Q: What does r2SCAN+rVV10 give for monoclinic Pr<sub>3</sub>SbSe<sub>3</sub> (No. 5)?
A: The bulk modulus is 68 GPa.

Task: estimate the r²SCAN result for the (001) face of tetragonal Mn<sub>2</sub>RhAu (No. 129) (slab: large).
Answer: adsorption energy of H by r2SCAN 0.14 eV, adsorption energy of O by r2SCAN 1.69 eV and adsorption energy of H less that of O by r2SCAN -1.54 eV

Q: What does r²SCAN give for B6N5 (C2/m)?
A: The calculated band gap is 0.00 eV.

Experimentally, HgSO4 (Pmn21) has a band gap of 4.13 eV (298 K, UV-Vis-NIR transmittance).
Task: estimate the HSE result for orthorhombic mercuric sulfate (No. 31).
Answer: calculated band gap 3.22 eV

Task: estimate the r²SCAN result for the (023) face of orthorhombic Zr<sub>2</sub>VAl<sub>3</sub> (No. 63).
Answer: surface energy 1.99 J/m²

Task: estimate the r2SCAN+rVV10 result for rhombohedral Bi<sub>2</sub>SeS<sub>2</sub> (No. 166).
Answer: density 6.85 g/cm³, energy above competing phases 42 meV/atom and cohesive energy 3.18 eV/atom

Task: estimate the r2SCAN+U result for tetragonal PtTi<sub>4</sub>O<sub>10</sub> (No. 88).
Answer: shear modulus 63 GPa and Young's modulus 170 GPa

Q: What does r²SCAN give for orthorhombic LuMn<sub>2</sub>SiN (No. 63)?
A: The bulk modulus is 136 GPa.

Task: estimate the r²SCAN result for the (112) face of tetragonal Li<sub>4</sub>CaO (No. 139).
Answer: surface energy 0.54 J/m²

Q: What does r²SCAN give for monoclinic SbAsO<sub>4</sub> (No. 11)?
A: The shear modulus is 19 GPa and the Young's modulus is 46 GPa.

Task: estimate the r2SCAN+rVV10 result for trigonal Cr<sub>2</sub>ZrTe<sub>4</sub> (No. 164).
Answer: elongation of the equilibrium shape 1, flatness of the equilibrium shape 3.39, share of the equilibrium shape on its main form of face 61 %, mean surface energy of the equilibrium shape 0.38 J/m², formation energy of a 5 nm particle -0.498 eV per atom and sphericity of the equilibrium shape 0.72

Task: estimate the r²SCAN result for the (010) surface of Sc4As3Se (Cmmm).
Answer: adsorption energy of whole NH3 in r2SCAN -1.05 eV

Q: What does r²SCAN give for the (21-30) face of hexagonal Sc<sub>2</sub>CoAl<sub>3</sub> (No. 194)?
A: The surface energy is 1.65 J/m².

Task: estimate the r²SCAN result for tetragonal Ti<sub>4</sub>RuO<sub>2</sub> (No. 139).
Answer: net magnetic moment 0.00 μB per atom

Task: estimate the r²SCAN result for the (210) face of cubic PtBe (No. 198).
Answer: surface energy 1.96 J/m²

Task: estimate the r2SCAN+rVV10 result for tetragonal InAlSi<sub>2</sub>Se<sub>6</sub> (No. 140).
Answer: volume 28.6 Å³ per atom

Task: estimate the r²SCAN result for orthorhombic Ti<sub>3</sub>Mo<sub>4</sub>PtB<sub>8</sub> (No. 47).
Answer: bulk modulus 283 GPa

Q: What does r2SCAN+U+rVV10 give for monoclinic MoSiO<sub>2</sub>(PO<sub>4</sub>) (No. 14)?
A: The formation energy is -2.53 eV per atom.

Task: estimate the r2SCAN+rVV10 result for SrCuSbSeS2 (Pmn21).
Answer: shear modulus 19 GPa and Young's modulus 48 GPa

Q: What does r²SCAN give for the (101) surface of ScPd6Sn (P4/mmm)?
A: The work function is 4.18 eV.

Task: estimate the r²SCAN result for NiZnGe (P63/mmc).
Answer: volume 13.5 Å³ per atom

Q: What does RPBE give for the (110) face of gupeiite (triiron silicide)?
A: The adsorption energy of H by RPBE is -0.68 eV, the adsorption energy of OH by RPBE is -0.57 eV and the adsorption energy of H less that of OH by RPBE is -0.12 eV.

Task: estimate the r2SCAN+D4 result for rhombohedral La<sub>4</sub>SeSI<sub>4</sub> (No. 166).
Answer: net magnetic moment 0.00 μB per atom

Task: estimate the r²SCAN result for tetragonal Ca<sub>2</sub>ZnGaAsO<sub>3</sub> (No. 129).
Answer: density 4.89 g/cm³, energy above competing phases 57 meV/atom and cohesive energy 4.56 eV/atom